{"compound": "SnSiO4", "space_group": "P-3m1", "method": "BLYP", "calculated band gap Eg [eV]": 1.61}
{"compound": "tetragonal lithium niobate (LiNbO3)", "space_group": "#99", "experiment": "LiNbO3 (R3c): band gap = 4.19 eV (ultraviolet reflectivity)", "method": "HSE06", "calculated band gap Eg [eV]": 3.40}
{"compound": "ZrTi7N4", "space_group": "Cm", "system": "+2% biaxial strain in the (001) plane, other dimensions held", "method": "PW91", "DOS near EF (about ±0.4 eV) [states/eV per atom]": 0.571, "total energy per atom referenced to zero strain [meV per atom]": 14.31, "average of the two in-plane principal stresses (tension taken as positive) [GPa]": 8.482}
{"compound": "cubic dirhodium phosphide (Rh2P)", "space_group": "#225", "method": "MACE-MPA-0 (machine-learned potential)", "isotropic aggregate VP [km s⁻¹]": 6.285, "transverse wave speed cT in a polycrystalline solid [km s⁻¹]": 3.291, "θD from the mean sound velocity [K]": 454.4}
{"compound": "TiMoSi4", "space_group": "F222", "system": "+2% uniaxial strain along [100], other dimensions held", "method": "LDA", "DOS near EF (about ±0.2 eV) [states/eV per atom]": 0.398}
{"compound": "rutile TiO2", "space_group": "P42/mnm", "system": "+2% uniaxial strain along [001], other dimensions held", "experiment": "unstrained TiO2 (rutile, P42/mnm): band gap = 3.0 eV (bulk)", "method": "HSEsol", "calculated band gap Eg [eV]": 3.22}
{"compound": "rock-salt gallium nitride", "experiment": "GaN (P63mc): volume = 11.52 Å³/atom (diffraction)", "method": "PBE", "atomic volume [Å3/atom]": 9.8}
{"compound": "HgI", "space_group": "Fm-3m", "method": "WC", "DOS near EF (about ±0.2 eV) [states/eV per atom]": 0.616, "mean carrier speed at the Fermi energy [10⁵ m/s]": 6.643}
{"compound": "rhombohedral CoAg", "space_group": "#166", "method": "revPBE", "calculated band gap Eg [eV]": 0.00}
{"compound": "trigonal BiCuS2", "space_group": "#156", "method": "LDA", "DOS near EF (about ±0.2 eV) [states/eV per atom]": 0.516, "mean carrier speed at the Fermi energy [10⁵ m/s]": 3.770}
{"compound": "CsCl-type AuLu", "system": "-3% biaxial strain in the (111) plane", "method": "r2SCAN", "DOS near EF (about ±0.2 eV) [states/eV per atom]": 0.458, "mean carrier speed at the Fermi energy [10⁵ m/s]": 7.699, "total energy per atom referenced to zero strain [meV per atom]": 21.95, "average of the two in-plane principal stresses (tension taken as positive) [GPa]": -5.100}
{"compound": "trigonal Sc2GaN3", "space_group": "#164", "method": "PBE", "formation energy from the elements [eV/atom]": -1.25}
{"compound": "tetragonal Ni2PdAu", "space_group": "#119", "method": "LDA", "magnetic moment [μB/atom]": 0.34}
{"compound": "monoclinic Zn5CdS6", "space_group": "#8", "method": "PBE", "calculated min. direct gap [eV]": 1.770}
{"compound": "monoclinic ordered In0.25Ga0.25Al0.5P", "space_group": "#6", "system": "+2.25% shear strain between [001] and [100]", "method": "LDA", "total energy per atom referenced to zero strain [meV per atom]": 1.181, "tangential stress [GPa]": 0.798}
{"compound": "RhIr2NbO8", "space_group": "Imm2", "method": "LDA", "calculated band gap Eg [eV]": 0.00}
{"compound": "orthorhombic Sn2Ag3Cu3", "space_group": "#25", "method": "r²SCAN+rVV10", "DOS near EF (about ±0.2 eV) [states/eV per atom]": 0.256}
{"compound": "rhombohedral Ga3B2P3Sb2", "space_group": "#160", "method": "PET-OMAD-S (machine-learned potential)", "formation energy from the elements [eV/atom]": 0.02}
{"compound": "monoclinic ordered Sc0.125Al0.875N", "space_group": "#6", "method": "PBE", "lowest zone-centre optic mode frequency (negative when imaginary) [cm-1]": 141.1, "mean electronic dielectric constant ε∞": 4.905, "long-wavelength refractive index n∞ averaged over polarisation directions": 2.215}
{"compound": "tetragonal ordered W0.5Mo0.5O3", "space_group": "#103", "system": "-2.25% biaxial strain in the (001) plane, other dimensions held", "method": "r2SCAN", "hole conductivity effective mass (directional harmonic mean) [m₀]": 1.064, "total energy per atom referenced to zero strain [meV per atom]": 10.53, "average of the two in-plane principal stresses (tension taken as positive) [GPa]": -5.579}
{"compound": "tungsten ditelluride (WTe2)", "system": "2D form", "method": "PBEsol", "calculated min. direct gap [eV]": 1.219}
{"compound": "orthorhombic NiFe3O4", "space_group": "#47", "system": "+2% biaxial strain in the (001) plane", "method": "PBEsol", "largest on-site spin moment [Bohr magnetons]": 3.644, "average of the two in-plane principal stresses (tension taken as positive) [GPa]": 4.642}
{"compound": "monoclinic ZnHg2Te3", "space_group": "#5", "method": "SevenNet-0+D3(BJ) (machine-learned potential)", "remark": "doubtful: it relaxed to a cell whose proportions differ from the given one's by over 8%", "K0 [GPa]": 22}
{"compound": "orthorhombic Ga2Hg2Mn", "space_group": "#69", "system": "-3.6% biaxial strain in the (001) plane, other dimensions held", "method": "PBE", "remark": "not the ground state", "calculated band gap Eg [eV]": 0.00}
{"compound": "tetragonal ordered Sr0.5Ba0.5HfO3", "space_group": "#123", "method": "PBE", "calculated band gap Eg [eV]": 3.65}
{"compound": "monoclinic Pb2CGe", "space_group": "#8", "system": "-3% biaxial strain in the (100) plane", "method": "LDA", "remark": "doubtful", "DOS near EF (about ±0.4 eV) [states/eV per atom]": 0.312}
{"compound": "HfTi3N4", "space_group": "P4/mmm", "system": "+1.5% biaxial strain in the (100) plane", "method": "PBEsol", "calculated band gap Eg [eV]": 0.00}
{"compound": "rhombohedral Ru4Ge3C", "space_group": "#146", "method": "PET-MAD-S 1.6+D3(BJ) (machine-learned potential)", "formation energy from the elements [eV/atom]": 0.02}
{"compound": "rock-salt ZnO", "space_group": "Fm-3m", "experiment": "ZnO (P63mc): band gap = 3.2 eV (300 K)", "method": "HSE06@PBE", "calculated min. direct gap [eV]": 3.669}
{"compound": "trigonal ordered HgS0.5Se0.5", "space_group": "#156", "system": "-3.6% biaxial strain in the (0001) plane", "method": "PBEsol+D3(BJ)", "total energy per atom referenced to zero strain [meV per atom]": 14.70, "average of the two in-plane principal stresses (tension taken as positive) [GPa]": -2.372}
{"compound": "Al8P3As5", "space_group": "R3m", "method": "r2SCAN", "calculated min. direct gap [eV]": 2.531}
{"compound": "monoclinic silica (SiO2)", "space_group": "#15", "system": "+1.6% uniaxial strain along [001]", "experiment": "SiO2 (amorphous): electron mass = 0.5 m_e (film, tunnelling effective mass, thermally grown thin oxide, Fowler-Nordheim tunnelling)", "method": "PBEsol", "effective mass of electrons [m₀]": 0.55}